Calculated properties

At the SevenNet-l3i5+D3(BJ) (machine-learned potential) level, ordered Hf0.2Zr0.8O2 (space group #139) shows a formation energy per atom of -3.40 eV/atom.
According to PET-MAD-S 1.6+D3(BJ) (machine-learned potential), tetragonal LaOBiS2 (ε_[110] = +0.75%, uniaxial) has a strain energy of 0.536 meV/atom and a tension-positive uniaxial stress of 1.034 GPa.
At the DFT (r2SCAN) level, TiIrPd2Si4 (space group #6) (+1% (001) biaxial strain) shows a density of electronic states g(E) within roughly 0.2 eV on either side of the Fermi level of 0.258 states/eV per atom.
According to optB86b-vdW, Hf2SiN4 (space group #122) has a harmonic average of the effective mass of holes over crystal directions of 0.968 m₀.
At the DFT-PBEsol level, B2TaNbO8 (space group #119) (uniaxial [110] strain of +2%, laterally clamped) shows a computed minimum direct band gap of 3.017 eV.
When unstrained LaPd3 (Pm-3m) is measured, the volume is 18.89 Å³/atom (diffraction). According to PET-MAD-S 1.6 (machine-learned potential), L12 LaPd3 (space group #221) (-3% (001) biaxial strain) has an average volume per atom of 17.9 Å³/atom.
In the lab, YPd3 (Pm-3m) shows a volume of 16.74 Å³/atom (diffraction). According to PET-OMat-S (machine-learned potential), L12 YPd3 (space group Pm-3m) has an average volume per atom of 17.6 Å³/atom.
At the LDA (VWN) level, anti-CdI2-type silver(I) oxide shows a density of electronic states g(E) within roughly 0.2 eV on either side of the Fermi level of 0.614 states/eV per atom and an average Fermi velocity of 3.919 10⁵ m/s.
At the DFT (r2SCAN) level, LiYV3O8 (space group #156) shows a maximum site-projected spin moment of 1.010 Bohr magnetons.
According to rigid-ion Morse (force field), MgZn5O6 (space group #8) (-0.75% (001) biaxial strain) has an average volume per atom of 11.6 Å³/atom.
As measured, SnSSe (alloy, P-3m1) has a band gap of 1.59 eV (nanostructure, diffuse reflectance). According to PBE+D3(BJ), 1T-SnSSe has a computed bandgap energy of 0.75 eV.
At the DFT (r2SCAN) level, Ru4RhCoAl6 (space group P4mm) shows a density of electronic states g(E) within roughly 0.4 eV on either side of the Fermi level of 0.496 states/eV per atom.
According to PET-MAD-S 1.6 (machine-learned potential), Rb2PtSi2 (space group #164) has an average volume per atom of 41.3 Å³/atom.
At the PET-OMat-S (machine-learned potential) level, Hg4Zn4S7Se (space group #156) shows a G_VRH of 21.98 GPa, an aggregate Young's modulus Y (VRH) of 58.25 GPa, a C11 of 80.33 GPa, a C12 of 40.83 GPa, a C13 of 38.23 GPa and a C33 of 108.0 GPa.
According to DFT-PBE, CdInS2Br (space group #12) (remark: without LO-TO splitting) has a highest Γ-point phonon frequency of 271 cm^-1.
According to DFT (LDA), MnFeCo3Pd3 (space group #47) (applied [100]–[001] shear of +3%) has a magnetization M of 1.27 μB/atom.